Simulation summary

Within DFT (LDA), CsRb₃WSeO₆ (P3, No. 143) is found to have a cell volume per atom of 22.0 Å³ per atom. Within DFT-r2SCAN, zirconium orthogermanate (ZrGeO₄) (Cmmm, No. 65) is found to have a cell volume per atom of 11.1 Å³ per atom. Experimentally, ZrGeO4 (I41/a) has a volume of 10.41 Å³/atom (diffraction). Within DFT-PBE, TiVSi4 (P2/c) is found to have a cell volume per atom of 13.5 Å³ per atom. Within DFT-r2SCAN, In₃P₂As (P3m1, No. 156) is found to have a cell volume per atom of 26.6 Å³ per atom.